Calculated properties

## NpAl₃ intermetallic (space group Pm-3m, No. 221)
HSE results
volume per atom: 19.0 Å³/atom

## Ti₇W₅ intermetallic (space group Cmmm, No. 65), (001) in-plane biaxial strain of +1.5%
GGA-PBEsol results
volume per atom: 16.2 Å³/atom

## MgHg4S5 (space group P3m1), P3m1 order with 10% unlike pairs
HSE results
volume per atom: 25.4 Å³/atom

## Co₇Pd intermetallic (space group P-6m2, No. 187)
GGA-PBEsol results
volume per atom: 11.1 Å³/atom

## AlB₂Sb₃ (space group P6₃mc, No. 186)
GGA-PBEsol results
volume per atom: 21.2 Å³/atom

## Be₂Zn₃S₅ (beryllium zinc sulfide) (space group R3m, No. 160)
r²SCAN results
volume per atom: 17.5 Å³/atom

## tetragonal CHN, under 2 GPa pressure
rVV10 results
volume per atom: 10.8 Å³/atom

## ordered AlAs₀.₄Sb₀.₆ (space group R-3m, No. 166), uniaxially strained by +1% along [0001]
PET-OMat-S (machine-learned potential) results
volume per atom: 21.6 Å³/atom

## ZnSnAs2 (space group Amm2)
r²SCAN results
volume per atom: 25.4 Å³/atom
measured: ZnSnAs2 (I-42d): volume 25.04 Å³/atom (diffraction)

## Pd₅Ag intermetallic (space group C2/m, No. 12), (001) in-plane biaxial strain of -1%
GGA-PBEsol results
volume per atom: 14.7 Å³/atom

## Co2CrGaO6 (space group R3), -1.6% biaxial strain in the (0001) plane
MACE-MPA-0 (machine-learned potential) results
volume per atom: 9.5 Å³/atom

## Pt₅CuAl₄ intermetallic (space group P4/mmm, No. 123)
GGA-PBEsol results
volume per atom: 14.1 Å³/atom

## BiTaS₄ (bismuth tantalum sulfide) (space group P2/m, No. 10)
LDA results
volume per atom: 21.9 Å³/atom

## HfFe₂ intermetallic (space group Fd-3m, No. 227)
GGA-PBEsol results
volume per atom: 13.5 Å³/atom

## ordered Ge₁.₅Si₀.₅C (space group Cm, No. 8), under 2.5 GPa pressure
GGA-PBEsol results
volume per atom: 14.4 Å³/atom

## Nb₅CN₄ (space group R-3m, No. 166)
MACE-MPA-0 (machine-learned potential) results
volume per atom: 11.1 Å³/atom